First-principles data

Calculations on LiAgIn2SeS3 (#1) with LAK (remark: doubtful: it includes the strain energy of another functional's geometry) yield a ΔE_f of -0.94 eV/atom.
Calculations on BaPdO3 (#12) with r2SCAN meta-GGA yield a lattice parameter a of 10.01 angstrom, a b-axis lattice constant of 5.702 angstrom, a unit-cell parameter c of 5.316 angstrom, a ρ_calc of 6.486 g/cm³, an average nearest-neighbor distance of 2.158 angstrom and a β (conventional cell) of 100.2 degrees.
Calculations on KCuO (#139) (ε_biax = +3% in the (001) plane) with SevenNet-l3i5 (machine-learned potential) (remark: without LO-TO splitting) yield a highest Γ-point phonon frequency of 547 cm^-1.
With HSE06 hybrid DFT, we obtain for Mg2NbN3 (C2/c) a volume of 12.2 Å3/atom.
With r²SCAN+D3(BJ), we obtain for strontium metatantalate (#12) a ΔE_f of -3.25 eV/atom.
Calculations on In2BNAs2 (P3m1) with r2SCAN meta-GGA yield a ΔE_f of -0.02 eV/atom.
With DFT-LDA, we obtain for RbZnP (#194) (remark: without LO-TO splitting) a highest Γ-point phonon frequency of 334 cm^-1.
In experiments on Zr3In (Pm-3m), the volume is 22.18 Å³/atom (diffraction). Calculations on Zr3In (P63/mmc) with WC yield a volume of 21.7 Å3/atom.
Calculations on K2Ag2ThS4 (#12) (uniaxial strain ε = +0.8% along [100]) with HSE06 hybrid DFT (remark: without LO-TO splitting) yield a highest Γ-point phonon frequency of 285 cm^-1.
With HSE06+D3(BJ), we obtain for Y3C2 (R-3m) a DOS within ~0.2 eV of E_F of 0.211 states/eV per atom.
Calculations on BiSbTe3 (#8) with DFT-LDA yield a volume of 32.8 Å3/atom.
Calculations on LiYPdGe (#216) with PET-OMat-S (machine-learned potential) yield a volume of 17.4 Å3/atom.
Calculations on TiNb2N3 (#186) with PET-OMAD-S (machine-learned potential) (remark: without LO-TO splitting) yield a highest Γ-point phonon frequency of 594 cm^-1.
Calculations on AsTe (#139) with DFT (PBEsol) yield a volume of 26.5 Å3/atom.
With PET-OMat-S (machine-learned potential), we obtain for Sc6RhP2 (#189) a ΔE_f of -0.90 eV/atom.
Calculations on ordered Sn0.125Si0.375Ge0.5 (#156) (P = 0.5 GPa) with r2SCAN meta-GGA yield a change in cell volume of -0.671 %.
Calculations on ordered Rb0.75K0.25I (#65) with SOGGA11-X yield a calculated bandgap energy of 6.15 eV.
Calculations on BaCaAuAs (F-43m) with PET-OMAD-S (machine-learned potential) yield a lowest zone-centre optic mode frequency (negative when imaginary) of 59.83 cm^-1, an average κ_L at 300 K of 0.546 W/(m·K) and an isotopically pure lattice thermal conductivity κ_pure at 300 K, averaged over x, y and z of 0.547 W/(m·K).
With HSE06 hybrid DFT, we obtain for CsRbTeF4Br2 (#119) (remark: doubtful) an electron effective mass of 0.67 mₑ.
Calculations on Sr2ThLi2Te5 (C2/m) with HSE06 hybrid DFT yield a calculated smallest direct gap of 1.728 eV and a harmonic mean of the directional hole effective masses of 0.422 mₑ.
With DFT (PBEsol), we obtain for Ag2SbOF5 (#44) a volume of 18.9 Å3/atom.
With HSE06 hybrid DFT, we obtain for BaSrCa2Bi2O (#107) a calculated bandgap energy of 1.17 eV.
Calculations on ordered Ge0.25Si0.75 (#12) (fixed SnSi3 cell) with HSE06 hybrid DFT yield a calculated smallest direct gap of 1.284 eV.
With rSCAN, we obtain for Cs2NaP (#194) a volume of 39.8 Å3/atom.
With DFT (PBEsol), we obtain for RaNaSF (P4/nmm) a harmonic mean of the directional hole effective masses of 1.005 mₑ, a modulus of rigidity (Hill average) of 21.16 GPa, an aggregate Young's modulus Y (VRH) of 54.12 GPa, a C11 of 79.48 GPa and a C12 of 18.27 GPa.
With DFT-LDA, we obtain for CoPt2Sn (#123) (remark: not the ground state) a net spin moment of 0.20 μ_B/atom.
Calculations on MoNiAl2 (#123) with HSE06 hybrid DFT yield a compression modulus of 179 GPa.
With DFT (PBEsol), we obtain for Pd3WSe5 (#146) a volume of 18.3 Å3/atom.
With r2SCAN meta-GGA, we obtain for RbK2InCl4 (#10) (ε_biax = -1.5% in the (001) plane) (remark: without LO-TO splitting) a highest Γ-point phonon frequency of 153 cm^-1.
With r²SCAN+SOC, we obtain for Ta4Au (Fmmm) (-1% biaxial strain in the (010) plane) a DOS within ~0.2 eV of E_F of 0.868 states/eV per atom.
With PET-OMat-S (machine-learned potential), we obtain for RbPN2 (Fd-3m) a volume of 13.4 Å3/atom.
Calculations on Sc3AsS2Se4 (#8) (uniaxial strain ε = +1.5% along [010]) with rVV10 yield a volume of 23.6 Å3/atom.